DFT results

Formula & Space group & Case & Theory & Remark & Cell volume per atom [Å³ per atom] & measured \\
\hline
ScCu2GaO4 & P-3m1 & at 12 GPa & GGA-PBEsol & - & 11 & - \\
Ni9Sn2Sb & I4/mmm & +3% uniaxial strain along [100] & r²SCAN & - & 13 & - \\
Zr5C2N3 & R-3m, rhombohedral & under biaxial strain of +1.5% in the (0001) plane & GGA-PBEsol & - & 12 & - \\
VO2 & P42nm & - & PBEsol+U & not the ground state; doubtful: the cell isn't fully relaxed & 10 & VO2 (P21/c): volume = 9.79 Å³/atom (diffraction) \\